Computed values

With PBE, we obtain for AgCuAl2Se4 [I-4] a conduction-band effective mass of 0.12 m0.

Calculations on PdCo2Pt3Ni2 [P4mm] with WC yield a DOS within ~0.2 eV of E_F of 1.260 states/eV per atom, a spin polarization near E_F of -64.07 % and a maximum local spin moment of 1.915 μ_B.

With GLLB-SC, we obtain for Zn3Bi2S2Cl8 [C2/m] a calculated E_gap of 4.72 eV.

Calculations on O2Zr [P4_2/nmc, no. 137] (under biaxial strain of -2.4% in the (001) plane) with rigid-ion Morse (force field) (remark: doubtful; without LO-TO splitting) yield an ω_max(Γ) of 788 cm^-1. In the lab, unstrained O2Zr (tetragonal, P42/nmc) shows a highest zone-centre phonon of 648 cm⁻¹ (powder, Raman spectroscopy).

Calculations on ordered PbHf0.5Ti0.5O3 [P4mm, no. 99] (under biaxial strain of +1% in the (001) plane) with SCAN yield a harmonic mean of the directional hole effective masses of 0.554 m0, an E_strain of 2.028 meV/atom and a mean biaxial stress (tension positive) of 2.560 GPa.

Calculations on Co10Fe2Mn2NiPd [I4/mmm, no. 139] (under biaxial strain of +2% in the (001) plane) with PBEsol yield a magnetic moment of 1.36 μ_B/atom.

With PBEsol, we obtain for MnRuP2 [P21/m] (-3% biaxial strain in the (100) plane) a unit-cell parameter a of 5.576 angstrom, a cell length b of 2.865 angstrom, a c of 5.848 angstrom, a ρ_calc of 7.749 g/cc, a mean nearest-neighbour distance of 2.271 angstrom and a shortest Mn nearest-neighbour distance of 2.247 angstrom.

Calculations on Cd2Zn3S4Se [R3m] (-2.4% biaxial strain in the (0001) plane) with PBEsol yield a relative change in the (0001) interplanar spacing of 1.689 %.

Calculations on BiNiO2S [P4mm, no. 99] with r2SCAN+rVV10 yield a DOS within ~0.2 eV of E_F of 0.521 states/eV per atom, a spin polarization near E_F of 10.62 % and a maximum local spin moment of 1.081 μ_B.

Calculations on AlAs3Ga6P4 [R3m, no. 160] with GFN1-xTB (tight binding) yield a bulk modulus K of 64 GPa.

Calculations on BiSbSeTe2 [R3m, no. 160] with PBE+D3(BJ) yield a lowest zone-centre optic mode frequency (negative when imaginary) of 44.58 cm^-1.

With PBEsol, we obtain for CdSb2V [R3m, no. 160] a DOS within ~0.2 eV of E_F of 0.876 states/eV per atom, a mean Fermi velocity ⟨v_F⟩ of 2.756 10⁵ m/s, a spin polarization near E_F of 22.44 % and a maximum local spin moment of 1.771 μ_B.